compound & space group & system & experiment & functional & remark & result \\
\hline
Cu$_{3}$Zn$_{2}$Al$_{5}$ & Cm, monoclinic & +1.2% uniaxial strain along [001] & - & LDA & - & volume 14.1 Å³ per atom \\
ordered PbHf$_{0.5}$Ti$_{0.5}$O$_{3}$ & Amm2, orthorhombic & - & - & PBE & doubtful & hole mass (harmonic mean over directions) 0.593 m_e \\
19H-carborundum & - & - & volume 10.34 Å³/atom (diffraction) & r2SCAN & - & volume 10.3 Å³ per atom \\
TiSnS4 & P-3m1 & - & - & LDA & without LO-TO splitting & top optical phonon 376 cm⁻¹ \\
ScYN$_{2}$ & C2/m, monoclinic & on the lattice of ScInN2 & - & vdW-DF & - & density of states within about 0.4 eV of the Fermi level 0.036 states/eV per atom \\
Mg$_{5}$Zn$_{2}$O$_{7}$ & R$\bar{3}$m, rhombohedral & - & - & rigid-ion Morse (force field) & - & elastic constant C44 100.7 GPa; Poisson's ratio (Hill average) 0.251; longitudinal speed of sound in a polycrystal 8.246 km/s; transverse speed of sound in a polycrystal 4.755 km/s; elastic Debye temperature 745.0 K \\
HfCl3 & P-31m & - & - & LDA & - & density of states at the Fermi level 0.727 states/eV per atom \\
Ga2PAs & Pm & +2.4% biaxial strain in the (010) plane, other dimensions held & - & LDA & - & mean electron mass 0.05 electron masses \\
Ti$_{4}$VCN$_{4}$ & R3m, rhombohedral & +0.75% biaxial strain in the (0001) plane & - & LDA & - & calculated band gap 0.00 eV \\
ScVSe₂Te₂ & P-6m2 & -1% (0001) biaxial strain & - & PBE+D3(BJ) & - & lattice constant a 3.391 Å; lattice constant c 13.67 Å; density 6.211 g/cm³; mean distance to the nearest neighbour 2.703 Å; shortest distance from Sc to its first shell of neighbours 2.901 Å; longest distance from Sc to its first shell of neighbours 2.901 Å \\
TaNb$_{2}$N$_{3}$ & P$\bar{6}$m2, hexagonal & - & - & PBEsol & - & energy of formation -1.37 eV per atom \\
Hg4Zn4S5Se3 & Cm & +2% uniaxial strain along [100] & - & PBEsol & - & volume 23.5 Å³ per atom \\
Sr$_{2}$ZnH$_{6}$ & I4/mmm, tetragonal & - & - & r2SCAN & doubtful & hole mass (harmonic mean over directions) 0.300 m_e \\
Hf2N & P42/mnm & +1.2% biaxial strain in the (001) plane & - & AM05 & - & density of states within about 0.2 eV of the Fermi level 0.420 states/eV per atom \\
TaFe & Cmmm, orthorhombic & - & - & PBEsol & doubtful & mean distance to the nearest neighbour 2.579 Å; lattice constant c 3.959 Å \\
CaMgS$_{2}$ & R$\bar{3}$m, rhombohedral & - & - & MACE-MPA-0 (machine-learned potential) & - & bulk modulus 66 GPa \\